First-principles data

HfCrRuAl (space group F-43m)
functional: DFT (r2SCAN)
length of lattice vector a: 6.278 Å

TiMo7 (space group P4/mmm), vanadium atom occupying a Mo lattice site (site 2 of 4), 1 in 28
functional: DFT (r2SCAN)
length of lattice vector a: 4.445 Å
c: 6.286 Å
mean distance between the dopant and its 8 nearest neighbours: 2.718 Å
relative change in volume per atom: -0.438 %

RuBi2O6 (space group C2/m)
functional: DFT (r2SCAN)
length of lattice vector a: 15.90 Å
b-axis length: 3.783 Å
c: 8.047 Å

V4AuC2S (space group P-6m2)
functional: DFT (r2SCAN)
length of lattice vector a: 3.042 Å
c: 11.79 Å

NbMnRuGa (space group F-43m)
functional: DFT (PBEsol)
length of lattice vector a: 6.035 Å
ρ_calc: 9.627 g cm⁻³
mean nearest-neighbour distance: 2.613 Å
average bond length from Ga to its 8 closest atoms: 2.613 Å

In3Ga3Al2As8 (space group Cm), Si atom occupying an Al lattice site (Si_Al) (site 1 of 2), 1 in 6
functional: DFT (PBEsol)
length of lattice vector a: 7.138 Å
b-axis length: 4.130 Å
c: 26.97 Å
mean distance between the dopant and its 4 nearest neighbours: 2.429 Å
relative change in volume per atom: -0.009 %

Cs6Cd6SCl11Br6 (space group C2/m)
functional: DFT (r2SCAN)
length of lattice vector a: 15.27 Å
b-axis length: 10.63 Å
c: 12.24 Å

Ba2P7Br (space group P21/m), Se substituting for Br, 1 in 4
functional: DFT (r2SCAN)
length of lattice vector a: 6.422 Å
b-axis length: 6.720 Å
c: 12.13 Å
mean distance between the dopant and its 14 nearest neighbours: 3.701 Å
relative change in volume per atom: -0.953 %

In2PBi (space group I-42d)
functional: DFT (r2SCAN)
length of lattice vector a: 6.405 Å
c: 12.30 Å

HgZn3S4 (space group P-43m), Cl atom occupying a S lattice site (Cl_S), 25% Cl
functional: DFT (r2SCAN)
length of lattice vector a: 5.673 Å
mean distance between the dopant and its 4 nearest neighbours: 2.779 Å
relative change in volume per atom: 8.061 %

BeZnSi2P4 (space group I-4), Sb substituting for Zn, 1 in 4
functional: DFT (r2SCAN)
length of lattice vector a: 5.279 Å
c: 10.42 Å
mean distance between the dopant and its 4 nearest neighbours: 2.637 Å
relative change in volume per atom: 2.216 %

Ge3Si (space group Pmma)
functional: DFT (r2SCAN)
length of lattice vector a: 3.966 Å
b-axis length: 3.970 Å
c: 11.20 Å

Ba3NbFe2O9 (space group P-3m1), Mn atom occupying a Fe lattice site (Mn_Fe), 1 in 4
functional: DFT (r2SCAN)
length of lattice vector a: 5.669 Å
c: 6.960 Å
mean distance between the dopant and its 6 nearest neighbours: 1.961 Å
relative change in volume per atom: -0.520 %

YPt3Ga3 (space group R-3)
functional: DFT (PBEsol)
length of lattice vector a: 6.788 Å
c: 18.09 Å

NaYO2 (space group C2/c)
functional: DFT (r2SCAN)
length of lattice vector a: 6.621 Å
b-axis length: 13.20 Å
c: 5.930 Å

eta2-AlCu, Pd atom occupying an Al lattice site (Pd_Al) (next to 5 Al and 6 Cu), 1 in 15
functional: DFT (r2SCAN)
length of lattice vector a: 11.99 Å
b-axis length: 4.068 Å
c: 6.826 Å
mean distance between the dopant and its 11 nearest neighbours: 2.696 Å
relative change in volume per atom: -0.063 %

Sr3SiO5 (space group P4/ncc), Ge atom occupying an O lattice site (Ge_O) (4-fold site), 1 in 20
functional: hybrid DFT (HSE06)
length of lattice vector a: 7.118 Å
c: 11.05 Å
average nearest-neighbor distance at the doped site: 2.048 Å
relative change in volume per atom: 5.071 %

HfTa2TiSe8, I atom occupying a Se lattice site (I_Se) (site 1 of 8) in a sheet, 1 in 32
functional: DFT (r2SCAN)
length of lattice vector a: 3.599 Å
b-axis length: 12.50 Å
out-of-plane distance between the outermost atoms: 3.506 Å
mean distance between the dopant and its 3 nearest neighbours: 2.986 Å
relative variation of the area per atom: 0.829 %

TaCu3Zn2 (space group P4/mmm), Sn atom occupying a Ta lattice site (Sn_Ta), 1 in 4
functional: DFT (r2SCAN)
length of lattice vector a: 2.865 Å
c: 9.749 Å
mean distance between the dopant and its 12 nearest neighbours: 2.812 Å
relative change in volume per atom: 0.980 %

tetragonal spinel CuCr2O4
functional: DFT (r2SCAN)
remark: doubtful: the cell's symmetry or starting geometry may have kept it from a lower structure
length of lattice vector a: 5.869 Å
c: 8.291 Å
measured: a = 6.034, c = 7.789 Å (295 K, diffraction)

YPd2Sn2 (space group P4/nmm)
functional: DFT (r2SCAN)
length of lattice vector a: 4.448 Å
c: 10.92 Å
ρ_calc: 8.287 g cm⁻³
mean nearest-neighbour distance: 2.758 Å
minimum interatomic distance: 2.560 Å

BiTaO4 (space group P-1), Lu substituting for Ta (site 1 of 2), 1 in 4
functional: hybrid DFT (HSE06)
length of lattice vector a: 5.452 Å
b-axis length: 7.942 Å
c: 7.751 Å
mean distance between the dopant and its 6 nearest neighbours: 2.208 Å
relative change in volume per atom: 0.691 %

CaMg8Pd4 (space group C2/m), Eu substituting for Ca, 1 in 4
functional: DFT (PBEsol)
length of lattice vector a: 10.93 Å
b-axis length: 9.351 Å
c: 5.629 Å
mean distance between the dopant and its 20 nearest neighbours: 3.470 Å
relative change in volume per atom: 0.156 %

PdSnSe4, Pt atom occupying a Pd lattice site (Pt_Pd) in a sheet, 1 in 6
functional: DFT (PBEsol)
length of lattice vector a: 3.751 Å
b-axis length: 6.453 Å
out-of-plane distance between the outermost atoms: 3.035 Å
mean distance between the dopant and its 6 nearest neighbours: 2.505 Å
relative variation of the area per atom: 0.154 %

PtAu2Zn (space group I-4m2), Mn atom occupying a Pt lattice site (Mn_Pt), 1 in 8
functional: DFT (PBEsol)
length of lattice vector a: 3.971 Å
c: 7.926 Å
mean distance between the dopant and its 12 nearest neighbours: 2.796 Å
relative change in volume per atom: -0.061 %

TiRuRhAl (space group F-43m), Zn atom occupying an Al lattice site (Zn_Al), 1 in 8
functional: DFT (r2SCAN)
length of lattice vector a: 6.048 Å
mean distance between the dopant and its 8 nearest neighbours: 2.638 Å
relative change in volume per atom: -0.002 %

Rb2PdI2Br4 (space group I4/mmm)
functional: DFT (r2SCAN)
length of lattice vector a: 8.411 Å
c: 8.912 Å
measured: a = 8.41, c = 9.023 Å (diffraction)

ThPbI6 (space group P-31c), Cl atom occupying an I lattice site (Cl_I), 1 in 24
functional: DFT (r2SCAN)
length of lattice vector a: 7.725 Å
c: 14.22 Å
mean distance between the dopant and its 2 nearest neighbours: 2.881 Å
relative change in volume per atom: -0.954 %

In4Bi3 (space group R-3)
functional: DFT (r2SCAN)
length of lattice vector a: 13.03 Å
c: 8.673 Å

Sr2TiO3F2 (space group P4/nmm)
functional: hybrid DFT (HSE06)
length of lattice vector a: 3.773 Å
c: 15.78 Å
measured: a = 3.805, c = 15.566 Å (295 K, powder XRD)

CuPN2 (space group I-42d), Rh substituting for P, 10% Rh
functional: hybrid DFT (HSE06)
length of lattice vector a: 4.491 Å
c: 7.800 Å
mean distance between the dopant and its 4 nearest neighbours: 1.914 Å
relative change in volume per atom: 2.386 %

Hf3Ir2Au3 (space group P-62m), Li atom occupying an Au lattice site (Li_Au), 1 in 9
functional: DFT (r2SCAN)
length of lattice vector a: 7.287 Å
c: 3.163 Å
mean distance between the dopant and its 12 nearest neighbours: 3.040 Å
relative change in volume per atom: -0.029 %